{"compound": "LaAgSb2", "space_group": "#129", "method": "optB88-vdW", "cell volume per atom [Å^3/atom]": 27.7}
{"compound": "NaCl-type NaBr", "method": "PBE+D4", "cell volume per atom [Å^3/atom]": 26.9, "experimental value": "volume = 26.64 Å³/atom (diffraction)"}
{"compound": "beta-HgS", "space_group": "#216", "method": "GGA-PBEsol", "cell volume per atom [Å^3/atom]": 25.5, "experimental value": "volume = 25.05 Å³/atom (diffraction)"}
{"compound": "rock-salt LiCl", "space_group": "Fm-3m", "system": "-1.5% biaxial strain in the (110) plane", "method": "PET-MAD-S 1.6 (machine-learned potential)", "cell volume per atom [Å^3/atom]": 16.4, "experimental value": "unstrained LiCl (Fm-3m): volume = 17.00 Å³/atom (diffraction)"}
{"compound": "alpha-Mg3Sb2", "system": "+2% uniaxial strain along [11-20]", "method": "GGA-PBEsol", "cell volume per atom [Å^3/atom]": 26.0, "experimental value": "unstrained Mg3Sb2 (P-3m1): volume = 26.18 Å³/atom (diffraction)"}
{"compound": "wurtzite BP", "system": "at 4 GPa", "method": "GGA-PBEsol", "cell volume per atom [Å^3/atom]": 11.3, "experimental value": "BP (F-43m) at ambient pressure: volume = 11.68 Å³/atom (diffraction)"}
{"compound": "Mg3NF3", "space_group": "#221", "system": "+1.2% biaxial strain in the (111) plane", "method": "DFT-LDA", "cell volume per atom [Å^3/atom]": 10.4, "experimental value": "unstrained Mg3NF3 (Pm-3m): volume = 10.71 Å³/atom (diffraction)"}
{"compound": "BAl2As2Sb", "space_group": "#119", "method": "PET-OMAD-S+D3(BJ) (machine-learned potential)", "cell volume per atom [Å^3/atom]": 20.8}
{"compound": "PdTi", "space_group": "P4/mmm", "method": "GGA-PBEsol", "cell volume per atom [Å^3/atom]": 14.9, "experimental value": "PdTi (Pm-3m): volume = 16.08 Å³/atom (diffraction)"}
{"compound": "hcp Os", "system": "-1.6% biaxial strain in the (0001) plane", "method": "optB86b-vdW", "cell volume per atom [Å^3/atom]": 13.8, "experimental value": "unstrained Os (P63/mmc): volume = 13.99 Å³/atom (diffraction)"}
{"compound": "ε-FeSi", "space_group": "#198", "system": "at 3 GPa", "method": "PET-OMAD-S (machine-learned potential)", "cell volume per atom [Å^3/atom]": 10.5}
{"compound": "zinc-blende ZnS", "system": "+2.4% biaxial strain in the (001) plane", "method": "SevenNet-l3i5 (machine-learned potential)", "cell volume per atom [Å^3/atom]": 20.6, "experimental value": "unstrained ZnS (F-43m): volume = 19.78 Å³/atom (diffraction)"}
{"compound": "rock-salt BaSe", "space_group": "#225", "system": "at 3 GPa", "method": "GGA-PBEsol", "cell volume per atom [Å^3/atom]": 32.9, "experimental value": "BaSe (Fm-3m) at ambient pressure: volume = 35.94 Å³/atom (diffraction)"}
{"compound": "RuSe2", "space_group": "P42/mnm", "method": "GGA-PBE", "cell volume per atom [Å^3/atom]": 20.6, "experimental value": "RuSe2 (Pa-3): volume = 17.42 Å³/atom (diffraction)"}
{"compound": "wurtzite ZnO", "space_group": "P63mc", "system": "+1.2% biaxial strain in the (0001) plane", "method": "PBE+D3(BJ)", "cell volume per atom [Å^3/atom]": 12.1, "experimental value": "unstrained ZnO (P63mc): volume = 11.90 Å³/atom (293 K, diffraction)"}
{"compound": "L12 NbRh3", "method": "PW91", "cell volume per atom [Å^3/atom]": 14.8, "experimental value": "volume = 14.34 Å³/atom (diffraction)"}
{"compound": "B2 ScRu", "space_group": "#221", "method": "PBEsol+SOC", "cell volume per atom [Å^3/atom]": 15.9, "experimental value": "volume = 16.43 Å³/atom (diffraction)"}
{"compound": "antifluorite K2S", "method": "vdW-DF2", "cell volume per atom [Å^3/atom]": 34.4, "experimental value": "volume = 33.65 Å³/atom (diffraction)"}
{"compound": "hexagonal close-packed Mg", "system": "at 8 GPa", "method": "PET-OMAD-S (machine-learned potential)", "cell volume per atom [Å^3/atom]": 19.1, "experimental value": "Mg (P63/mmc) at ambient pressure: volume = 23.79 Å³/atom (diffraction)"}
{"compound": "HfSiC2", "space_group": "#115", "method": "AM05", "cell volume per atom [Å^3/atom]": 12.9}
{"compound": "HfTaN2", "space_group": "#187", "method": "r2SCAN meta-GGA", "cell volume per atom [Å^3/atom]": 11.1}
{"compound": "GaBAs2", "space_group": "P-4m2", "method": "TPSS", "cell volume per atom [Å^3/atom]": 18.2}
{"compound": "4H-Ag", "system": "started as P63/mmc", "method": "MACE-MPA-0 (machine-learned potential)", "cell volume per atom [Å^3/atom]": 18.0, "experimental value": "volume = 18.04 Å³/atom (diffraction)"}
{"compound": "half-Heusler HfPtGe", "space_group": "#216", "system": "+0.8% uniaxial strain along [001]", "method": "r2SCAN meta-GGA", "cell volume per atom [Å^3/atom]": 19.2}